LDA run on Cd₆As₃Bi (#166) finished: E_f = 0.16 eV per atom
HSE06@PBE run on GaInN₂ (#160) finished: computed direct band gap = 1.174 eV [experiment: In0.5Ga0.5N (alloy, wurtzite, P63mc): band gap = 1.75 eV (film, 295 K, optical absorption)]
LDA+U run on quartz-type GeO₂ finished: computed direct band gap = 3.294 eV [experiment: band gap = 6.6 eV (hexagonal, quartz type)]
PBEsol run on CoMnK₂F₆ (#123), uniaxially strained by +2.4% along [100], zero transverse strain (remark: not the ground state) finished: average nearest-neighbour interatomic distance = 2.205 Å, minimum distance from Co to its nearest neighbors = 2.037 Å, longest Co–neighbour distance in the first coordination sphere = 2.086 Å
PW91 run on MgCu2-type W₂Zr, -2.4% equibiaxial strain in (001) (remark: without LO-TO splitting) finished: highest-frequency Γ mode without LO–TO splitting = 266 1/cm
PBEsol run on ilmenite-type ZnSiO₃ finished: static dielectric constant κ = 13.2
r²SCAN run on InSc₃N₄ (#12), C2/m site ordering, fraction of unlike pairs = 46% finished: volume per atom = 11.8 Å³ per atom
PET-OMat-S (machine-learned potential) run on Co₂Cl₃Br₃, two-dimensional structure finished: softest optical mode frequency at q = 0 (negative if unstable) = 85.32 1/cm